Ti₂₆In₂₆N₁₃Cl (R3, No. 146), no spin; DFT-r2SCAN; formation enthalpy: -0.88 eV atom⁻¹
Li₂LaCu₉ (R3̄m, No. 166); DFT-r2SCAN; formation enthalpy: -0.09 eV atom⁻¹
Ca₆Ag₂Al (Immm, No. 71), (100) facet; DFT-r2SCAN; work function: 2.74 eV
Cu₂CdGeTeSe₃ (Cm, No. 8), (010) facet; r2SCAN+rVV10; surface formation energy: 0.57 J/m^2
Mg2ZnS3 (Cc); HSEsol; computed electronic band gap: 4.03 eV
MnSn2 (I4/mcm); DFT-r2SCAN; shear modulus G: 42 GPa; Young's modulus: 101 GPa
orthorhombic PdS₂ (Pbca, No. 61); DFT-r2SCAN; formation enthalpy: -0.35 eV atom⁻¹; vs measured: formation enthalpy = -81 kJ/mol (298 K, thermochemical tables)
B3 MgS, P dopant on a S site; the study of a defect (r2SCAN, along one configuration coordinate); defect emission linewidth (FWHM) at room temperature: 0.47 eV; defect Huang-Rhys factor S: 16.7
Ba₂HfO₄ (I4/mmm, No. 139), (001) facet; the study of adsorption in HSE06 (starting from r2SCAN's structures); HSE06-calculated fluorine adsorption energy ΔE_F: 0.85 eV
GaTi3N2 (P63/mmc); DFT-r2SCAN; ω_log (r2SCAN): 35.5 meV; r2SCAN London penetration depth λ_L in the clean limit: 90 nm; intrinsic coherence length ξ_0 from r²SCAN: 40 nm; relative width of the superconducting gap distribution on the Fermi surface (r2SCAN functional): 42 %; electron–phonon coupling constant times mean square phonon energy in r2SCAN: 1205 meV²
YF₃ (P3̄c1, No. 165); r2SCAN+rVV10; shear modulus G: 61 GPa; Young's modulus: 161 GPa
LiCaSb (F4̄3m, No. 216); DFT-HSE06; computed minimum vertical gap between the valence and conduction bands: 1.97 eV
Ti₇RuS₂₄ (P1, No. 1); r2SCAN+rVV10; formation enthalpy: -1.02 eV atom⁻¹
Ti11B24As (R-3m); DFT-r2SCAN; shear modulus G: 254 GPa; Young's modulus: 570 GPa
Ti₅Rh₆Al (Immm, No. 71), (101) facet; DFT-r2SCAN; surface formation energy: 2.44 J/m^2
rock-salt ZrSe; DFT-r2SCAN; magnetization M: 0.00 μB/atom
Pb₇SnTe₈ (Fm3̄m, No. 225), (100) facet; the study of adsorption in HSE06+D4 (starting from r2SCAN+rVV10's structures) (remark: on one of two sides that nearly tie); adsorption energy ΔE_S calculated with HSE06+D4: 0.88 eV; HSE06-D4 adsorption energy of O relative to that of S: 1.195 eV
NiSnS (Pca2₁, No. 29); r2SCAN+rVV10; weighted surface energy of the Wulff shape: 1.083 J/m^2; dominant facet family's share of the equilibrium crystal shape (ECS) area: 29 %; ECS flatness: 1.23; elongation of the equilibrium crystal habit: 1; sphericity of the equilibrium crystal shape: 0.93; formation energy of a 5 nm nanoparticle: -0.310 eV atom⁻¹
MnAl4 (I4/m); DFT-r2SCAN; K_0: 90 GPa
La2Mn3ZnGe4 (P-4m2); DFT-r2SCAN; site magnetic moment (max.): 3.72 μB; μ_0M: 0.00 T; modulus of the electron spin polarization P(E_F): 0.00 %; energy advantage of parallel spin alignment over the best alternative arrangement: -71 meV per magnetic atom
Li₃TcN₃ (P2₁/c, No. 14); DFT-HSE06; computed minimum vertical gap between the valence and conduction bands: 2.31 eV
Ba₂₄HfMo₇O₄₈ (P1, No. 1); DFT-r2SCAN; K_0: 90 GPa
HgSn₂As₂ (C2/m, No. 12), no spin; r2SCAN+rVV10; volume per atom: 26.4 Å³/atom
BaIrGa₃ (I4mm, No. 107); r2SCAN+rVV10; formation enthalpy: -0.51 eV atom⁻¹
ScTiGe (I4/mmm, No. 139); DFT-r2SCAN; magnetization M: 0.54 μB/atom
IrBe₄Cd₃Sn₈P₁₆ (I4̄, No. 82); DFT-r2SCAN; K_0: 73 GPa
Dy4Ni3Ga (Pmm2); DFT-r2SCAN; shear modulus G: 26 GPa; Young's modulus: 70 GPa
Ca₂NbO₄ (Pbam, No. 55); r2SCAN+rVV10; site magnetic moment (max.): 0.40 μB; μ_0M: 0.00 T; energy advantage of parallel spin alignment over the best alternative arrangement: -34 meV per magnetic atom
Li₅TaO₅ (C2/m, No. 12); DFT-HSE06; computed electronic band gap: 5.44 eV
Ti3Te2 (I4/mmm); r2SCAN+rVV10; magnetization M: 0.00 μB/atom
ScS (P6₃/mmc, No. 194), no spin; DFT-r2SCAN; calculated density: 3.55 g cm⁻³; cohesive energy (E_coh): 5.55 eV atom⁻¹; DOS(E_F): 0.536 per eV per atom; vs measured: ScS (NaCl type, Fm-3m): density = 3.66 g/cm³ (298 K)
Li2MnSnO4 (I-4m2); DFT-r2SCAN; formation enthalpy: -1.99 eV atom⁻¹